Simulation summary

Ga<sub>2</sub>AlP<sub>3</sub> (space group I-4m2, no. 119), (110) biaxial strain, ε = +2% by GW (G0W0@PBE) -> calculated band gap 2.0 eV
WC-type VN, at a pressure of 9 GPa by BLYP -> total density of states (TDOS) at E<sub>F</sub> 0.161 states/eV per atom, enthalpy relative to the rock-salt phase -169.2 meV per atom
LaBiAl<sub>2</sub>O<sub>6</sub> (space group P4/mmm, no. 123) by GGA-PBEsol (remark: doubtful) -> hole effective mass (harmonic mean over directions) 1.250 m_0
LuYNi<sub>4</sub>Si<sub>4</sub> (space group C2/m, no. 12), (001) biaxial strain, ε = -0.75% by GGA-PBE -> D(E) averaged from about 0.2 eV below to about 0.2 eV above E<sub>F</sub> 0.619 states/eV per atom, E<sub>strained</sub> − E<sub>unstrained</sub> 1.330 meV per atom, average in-plane stress (tensile positive) -2.151 GPa
Ag<sub>5</sub>NiSn<sub>2</sub> (space group Pmm2, no. 25) by PET-OMat-S (machine-learned potential) -> cell volume per atom 18 Å^3/atom
GaBNP (space group P3m1, no. 156) by MACE-MPA-0 (machine-learned potential) (remark: without LO-TO splitting) -> highest Γ-point phonon frequency 594 1/cm
InGaPSb (space group P3m1), +2% biaxial strain in the (0001) plane, other dimensions held by GGA-PBEsol -> calculated band gap 0.0 eV
ordered ZnS<sub>0.8</sub>Te<sub>0.2</sub> (space group R-3m, no. 166) by LDA -> cell volume per atom 17 Å^3/atom
cubic PbTiO3 (space group Pm-3m), started as Pmmm by GGA-PBEsol -> cell volume per atom 12 Å^3/atom; vs measured: PbTiO3 (P4mm): volume 12.63 Å³/atom (diffraction)
TiSi<sub>2</sub>O<sub>6</sub> (space group C2, no. 5), (100) biaxial strain, ε = +1% by HSE -> calculated min. direct gap 6.072 eV
SrScCuS3 (space group Cmcm), on the lattice of SrLuCuS3 by GGA-PBE -> mean nearest-neighbor separation 2.498 angstrom, average of the 6 shortest interatomic distances from the Sc site 2.668 angstrom
WPI (space group P-6m2, no. 187) by LDA -> D(E) averaged from about 0.2 eV below to about 0.2 eV above E<sub>F</sub> 0.550 states/eV per atom
Nb<sub>2</sub>Mo<sub>2</sub>SSe<sub>7</sub> (space group P3m1, no. 156), uniaxial [1-100] strain of +1.6%, laterally clamped by PBE+D3(BJ) (remark: doubtful) -> D(E) averaged from about 0.4 eV below to about 0.4 eV above E<sub>F</sub> 0.383 states/eV per atom
cubic perovskite MgTiO<sub>3</sub> by GGA-PBEsol -> lowest Γ-point phonon frequency excluding acoustic modes (imaginary reported as negative) -248.9 1/cm, average ε<sub>∞</sub> 6.431, polarization-averaged long-wavelength refractive index 2.536, birefringence (n<sub>e</sub> − n<sub>o</sub>) 0.000; vs measured: MgTiO3 (geikielite (hexagonal), R-3): refractive index 2.19 (mean index)
Pb<sub>2</sub>Zn<sub>3</sub>S<sub>4</sub>Se (space group R3m, no. 160) by GGA-PBEsol -> hole effective mass (harmonic mean over directions) 0.884 m_0
La<sub>2</sub>CuMn<sub>3</sub>Ge<sub>4</sub> (space group P-4m2, no. 115) by GGA-PBE -> cell volume per atom 19 Å^3/atom
Zr3GeO8 (space group Pmmm) by GGA-PBEsol (remark: doubtful) -> hole effective mass (harmonic mean over directions) 1.036 m_0
SrCo<sub>2</sub>ZrO<sub>6</sub> (space group P4/mmm, no. 123), at a pressure of 6 GPa by PET-MAD-S 1.6 (machine-learned potential) -> cell volume per atom 10 Å^3/atom
ThCr2Si2-type BaNi<sub>2</sub>As<sub>2</sub>, -1.5% uniaxial strain parallel to [001] by GGA-PBE -> D(E) averaged from about 0.2 eV below to about 0.2 eV above E<sub>F</sub> 0.752 states/eV per atom
Li<sub>2</sub>ClF (space group P4/mmm, no. 123) by SevenNet-l3i5 (machine-learned potential) -> heat of formation -2.3 eV/atom
ZrPtSi<sub>2</sub> (space group Pmn2<sub>1</sub>, no. 31), (001) biaxial strain, ε = +1.5% by MACE-MPA-0 (machine-learned potential) -> cell volume per atom 16 Å^3/atom
Ba<sub>2</sub>ZrTiO<sub>6</sub> (space group P4/mmm, no. 123), (001) biaxial strain, ε = +1% by GGA-PBE -> calculated band gap 2.1 eV; vs measured: unstrained Ba2ZrTiO6 (alloy, Pm-3m): band gap 3.3 eV (diffuse reflectance)
HgMg<sub>2</sub>SeTe<sub>2</sub> (space group P3m1, no. 156) by PW91 -> calculated min. direct gap 0.437 eV
ordered W<sub>0.5</sub>Mo<sub>0.5</sub>N (space group P3m1, no. 156) by PET-OMAD-S (machine-learned potential) -> Voigt–Reuss–Hill shear modulus 188.5 GPa, Young's modulus E in the Hill approximation 481.1 GPa, elastic stiffness constant C<sub>11</sub> 562.1 GPa, elastic stiffness constant C<sub>12</sub> 233.6 GPa, elastic stiffness constant C<sub>13</sub> 242.3 GPa, elastic stiffness constant C<sub>33</sub> 671.1 GPa